Simulation summary

Task: estimate the r2SCAN+rVV10 result for grossular (Al2Ca3Si3O12).
Answer: formation energy per atom -3.38 eV atom⁻¹
In experiments on it, the formation enthalpy is -6640 kJ/mol (grossular, 298.15 K).

Q: What does r2SCAN+rVV10 give for YCsTe3O8 (R-3, #148)?
A: The unit-cell edge length a is 7.284 Å and the unit-cell parameter c is 28.860 Å.
Measurements on it find a = 7.377, c = 28.933 Å (298 K, diffraction).

Q: What does vdW-DF3-opt2 give for cobalt monoboride (Pnma, #62)?
A: The formation energy per atom is -0.41 eV atom⁻¹.

Task: estimate the r²SCAN result for scacchite (manganese chloride).
Answer: calculated direct band gap 3.34 eV

Task: estimate the HSEsol result for La3Se4 (I-43d, #220).
Answer: volume per atom 25.7 Å3/atom
Experimentally, it has a volume of 26.56 Å³/atom (diffraction).

Q: What does vdW-DF-cx give for zinc blende indium(III) phosphide?
A: The bulk elastic modulus is 65 GPa.
Experimentally, it has a bulk modulus of 71 GPa (cubic).

Task: estimate the LDA result for perovskite barium zirconium sulfide (Pnma, #62).
Answer: formation energy per atom -1.95 eV atom⁻¹

Task: estimate the PBE+D3 result for γ-Ni31Si12.
Answer: unit-cell edge length a 6.597 Å and unit-cell parameter c 12.139 Å
Experimentally, it has a = 6.671, c = 12.288 Å (hexagonal, X-ray diffraction).

Q: What does r²SCAN give for samarium orthoaluminate (Pnma, #62)?
A: The bulk elastic modulus is 201 GPa.
In experiments on it, the bulk modulus is 198 GPa (orthorhombic perovskite, Brillouin scattering).

Q: What does BLYP give for MnPb2O4 (P-42_1c, #114) (remark: in its own antiferromagnetic order)?
A: The net magnetic moment μ is 0.00 μB/atom.

Q: What does r²SCAN give for LiF (Fm-3m) (on the r2SCAN+rVV10 structure) (remark: of the electrons alone, at long wavelengths)?
A: The refr. index is 1.41 and the linear birefringence is 0.000.
When it is measured, the refractive index is 1.392 (single crystal, average index).

Task: estimate the MS2 result for ordered In0.5Al0.5P (I-42d, #122).
Answer: unit-cell edge length a 5.683 Å and unit-cell parameter c 11.304 Å

Q: What does vdW-DF-cx give for zinc-blende CdS (F-43m)?
A: The C33 is 71.1 GPa, the C44 is 23.7 GPa and the C66 is 23.7 GPa.

Task: estimate the r²SCAN result for Cr2Sr3O8 (R-3m, #166).
Answer: unit-cell edge length a 5.558 Å and unit-cell parameter c 20.175 Å
As measured, Cr2Sr3O8 (R-3m) has a = 5.572, c = 20.172 Å (trigonal R-3m, 300 K, powder XRD).

Task: estimate the HSE06, corrected for spin-orbit coupling result for BaSnS2 (P21/c).
Answer: calculated band-gap energy 2.23 eV
Measurements on it find a band gap of 2.4 eV (monoclinic).

Task: estimate the r2SCAN's gap plus its shift to 300 K, by r2SCAN's harmonic phonons, and in part a learned potential's expansion of a structure that it relaxed and DFT didn't result for spinel tin(IV) nitride (Fd-3m, #227) (using the r²SCAN-relaxed structure).
Answer: calculated band-gap energy 0.60 eV
When it is measured, the band gap is 1.55 eV (γ, spinel).

Task: estimate the PBE+D3 result for Ag2VI3O11 (Pbca).
Answer: volume per atom 14.3 Å3/atom

Task: estimate the AM05 result for GaMo4S8 (F-43m).
Answer: volume per atom 17.4 Å3/atom
In the lab, it shows a volume of 17.77 Å³/atom (diffraction).

Task: estimate the HSE result for MgCr2O4 (Fd-3m).
Answer: unit-cell edge length a 8.323 Å
In experiments on it, a = 8.332 Å (cubic normal spinel, powder, Rietveld refinement of X-ray or neutron diffraction).

Task: estimate the CAM-B3LYP result for chalcopyrite cadmium tin phosphide (I-42d, #122) (cell and ions relaxed in r2SCAN+rVV10).
Answer: calculated direct band gap 3.50 eV
In experiments on it, the band gap is 1.17 eV (chalcopyrite, direct, lowest interband transition A).

Q: What does optB86b-vdW give for berthierite (FeSb2S4)?
A: The spin magnetic moment of Fe is 0.00 μB.

Q: What does BLYP give for AlI3 (P21/c) (remark: it relaxed far from the starting structure)?
A: The volume per atom is 205.3 Å3/atom.
Experimentally, it has a volume of 41.17 Å³/atom (diffraction).

Task: estimate the B3LYP result for C14 Cr2Ti.
Answer: net magnetic moment μ 0.03 μB/atom

Task: estimate the GGA-PBEsol result for Rb3Ti3O20P5 (Pca2_1, #29).
Answer: unit-cell edge length a 18.379 Å, unit-cell parameter b 6.317 Å and unit-cell parameter c 14.859 Å
Experimentally, it has a = 18.297, b = 6.304, c = 14.794 Å (orthorhombic, single crystal, 296.15 K, single-crystal XRD, on the paper's own axes).

Task: estimate the BLYP result for KInTe2O6 (Pnma, #62).
Answer: unit-cell edge length a 13.881 Å, unit-cell parameter b 5.967 Å and unit-cell parameter c 8.933 Å
In experiments on it, a = 13.304, b = 5.834, c = 8.251 Å (298 K, diffraction, on the paper's own axes).

Task: estimate the RPBE result for orthorhombic iodine (remark: it relaxed far from the starting structure).
Answer: calculated direct band gap 1.22 eV
As measured, I (Cmce) has a band gap of 1.3 eV.

Task: estimate the r2SCAN with independent particles and r2SCAN's gap result for strontium copper oxychloride (I4/mmm, #139) (using the r²SCAN-relaxed structure).
Answer: ε_inf 5.40
Experimentally, it has an electronic permittivity of 3.8 (quoted experimental value).

Q: What does MS2 give for aluminum nitride (F-43m, #216)?
A: The formation energy per atom is -1.50 eV atom⁻¹.
In experiments on AlN (P63mc), the formation enthalpy is -318 kJ/mol (298.15 K).

Task: estimate the MS2 result for cesium manganese tribromide (P6_3/mmc, #194).
Answer: volume per atom 33.0 Å3/atom
Experimentally, it has a volume of 32.76 Å³/atom (diffraction).

Q: What does PBE0 give for scheelite-type strontium molybdate (remark: the highest of several in any direction)?
A: The ωLO(q → 0) is 943 1/cm.

Q: What does revPBE+D3 give for ferroelectric sodium nitrite (remark: the highest of several in any direction)?
A: The ωLO(q → 0) is 1319 1/cm.

Task: estimate the optB88-vdW result for Cu3Ba2NaS5 (C2/m, #12).
Answer: unit-cell edge length a 16.538 Å, unit-cell parameter b 5.563 Å, unit-cell parameter c 10.370 Å and β angle 98.50 deg